Q: What does DFT (LDA) give for Y₃In₃AlGaN₈ (space group Cm, no. 8) (+2.4% uniaxial deformation along [001])?
A: The hole eff. mass (directional harmonic avg.) is 1.146 m0, the strain energy per atom is 2.244 meV atom⁻¹ and the tension-positive uniaxial stress is 2.236 GPa.

Q: What does optB88-vdW give for AuCuSn2 (space group P3m1) (-2.4% biaxial strain in the (0001) plane)?
A: The electronic density of states near the Fermi level (within about 0.4 eV) is 0.345 states/eV per atom and the mean in-plane stress σ_∥ (positive = tensile) is -3.227 GPa.

Q: What does revPBE give for Zr₃MoTi₄Si₈ (space group Pmm2, no. 25)?
A: The formation energy per atom is -0.44 eV/atom.

Q: What does DFT-PBE give for MnP-type PdGe (space group Pnma, no. 62) (-0.75% uniaxial deformation along [001])?
A: The strain energy per atom is 0.334 meV atom⁻¹ and the tension-positive uniaxial stress is -0.695 GPa.

Q: What does DFT-r2SCAN give for In₄NPAs₂ (space group P1, no. 1) (P1-ordered, unlike-pair fraction 58%)?
A: The V/N is 24.1 A^3/atom.

Task: estimate the DFT (LDA) result for ordered Sn₀.₇₅Si₀.₂₅ (space group P-4m2, no. 115).
Answer: elastic stiffness c44 41.17 GPa, polycrystalline Poisson's ratio ν (Hill average) 0.243, Vickers hardness H_V from an empirical formula 5.050 GPa, longitudinal wave velocity of the polycrystalline aggregate 4.252 km/s, shear sound speed (polycrystalline) 2.476 km/s and θ_D from elastic constants 265.4 K

In the lab, Y2AlSi2 (Immm) shows a = 4.05, b = 5.748, c = 8.663 Å (single crystal, single-crystal X-ray diffraction, on the paper's own axes).
Task: estimate the DFT-r2SCAN result for Y₂AlSi₂ (space group Immm, no. 71) (+1.5% equibiaxial strain in (001)).
Answer: unit-cell parameter a 4.136 Å, unit-cell parameter b 5.793 Å, lattice parameter c 8.676 Å, theoretical density 4.169 g/cm³, average nearest-neighbor distance ⟨d_NN⟩ 2.710 Å and shortest Si–X distance (X in the first shell) 2.424 Å

When unstrained BaFeO3 (R3m) is measured, the volume is 13.08 Å³/atom (293 K, diffraction).
Q: What does MACE-MPA-0 (machine-learned potential) give for cubic BaFeO₃ (-1% equibiaxial strain in (001))?
A: The V/N is 12.9 A^3/atom.

Q: What does DFT-r2SCAN give for ZrNi₄As₂ (space group P4₂/mnm, no. 136) (+2% equibiaxial strain in (001))?
A: The electronic density of states near the Fermi level (within about 0.4 eV) is 0.717 states/eV per atom.

In the lab, unstrained CoNi3 (Fm-3m) shows an ordered moment of 1.9 μB (for Co, neutron diffraction).
Task: estimate the DFT-PBEsol result for CoNi₃ (space group Cmmm, no. 65) (+2% equibiaxial strain in (001)).
Answer: electronic density of states near the Fermi level (within about 0.2 eV) 1.378 states/eV per atom, ⟨v_F⟩ 2.503 10⁵ m/s, DOS spin polarization near E_F -77.59 %, largest single-site spin moment (m_max) 1.787 Bohr magnetons, strain energy per atom 11.08 meV atom⁻¹ and mean in-plane stress σ_∥ (positive = tensile) 8.784 GPa

When NaAgO (I4/mmm) is measured, a = 9.52, c = 4.617 Å.
Task: estimate the DFT-PBE result for NaAgO (space group I4/mmm, no. 139).
Answer: unit-cell parameter a 9.557 Å, lattice parameter c 4.693 Å, theoretical density 4.551 g/cm³, average nearest-neighbor distance ⟨d_NN⟩ 2.176 Å, shortest Na–X distance (X in the first shell) 2.365 Å and longest Na bond length in the first coordination shell 2.394 Å

Q: What does DFT (LDA) give for TiZr2O6 (space group Immm) (at 5 GPa)?
A: The computed band gap is 1.80 eV.

Task: estimate the r2SCAN+rVV10 result for Sn2Pt2S7Se (space group Cm).
Answer: average electron effective mass 0.52 m0

Q: What does HSEsol give for Ba2ZrTiO6 (space group P4/mmm) (+2% uniaxial strain along [110])?
A: The computed direct gap E_g,dir is 3.158 eV.

As measured, unstrained Se (trigonal, P3121) has a hole mass of 1.4 m_e (density-of-states).
Task: estimate the PBE+D3(BJ) result for trigonal Se (+2% uniaxial deformation along [0001]) (remark: doubtful: the gap is so narrow that the bands may be inverted).
Answer: hole eff. mass (directional harmonic avg.) 0.155 m0

In the lab, unstrained AuSn (B8_1, P63/mmc) shows a band gap of 0 eV (a metal, no gap).
Task: estimate the MS2 result for NiAs-type AuSn (+1% uniaxial deformation along [1-100]).
Answer: computed band gap 0.00 eV

In experiments on Pt (Fm-3m), the volume is 15.08 Å³/atom (diffraction).
Task: estimate the BLYP result for Pt (space group Fm-3m, no. 225).
Answer: V/N 16.6 A^3/atom

Q: What does rev-vdW-DF2 give for ordered GeS₀.₂₅Se₀.₇₅ (space group Pm, no. 6) (under biaxial strain of +1% in the (001) plane, other dimensions fixed) (remark: doubtful)?
A: The hole eff. mass (directional harmonic avg.) is 0.530 m0.

Task: estimate the PET-OMAD-S (machine-learned potential) result for Ta₂MoLi (space group Fm-3m, no. 225).
Answer: V/N 15.7 A^3/atom

Q: What does CHGNet 0.3.0 (machine-learned potential) give for alpha-Fe (under uniaxial strain of -3.6% in the [001] direction, other dimensions fixed)?
A: The strain energy per atom is 4.709 meV atom⁻¹ and the tension-positive uniaxial stress is -3.455 GPa.

Q: What does DFT (LDA) give for Pb2HgSe3 (space group Immm) (remark: without LO-TO splitting)?
A: The ω_max(Γ) is 145 cm⁻¹.

Task: estimate the PET-MAD-S 1.6+D3(BJ) (machine-learned potential) result for a sheet of ZrSnS4 (+3% uniaxial strain in its plane, at right angles to a shortest lattice vector, other dimensions held).
Answer: lowest zone-center optical phonon frequency (negative if imaginary) 55.32 cm⁻¹

Experimentally, unstrained Na3OCl (Pm-3m) has a volume of 18.18 Å³/atom (diffraction).
Q: What does DFT-PBEsol give for cubic antiperovskite Na₃OCl (+2% equibiaxial strain in (111))?
A: The V/N is 18.5 A^3/atom.

Task: estimate the r2SCAN+SOC result for double perovskite LiSr₂ReO₆ (space group Fm-3m, no. 225).
Answer: V/N 12.1 A^3/atom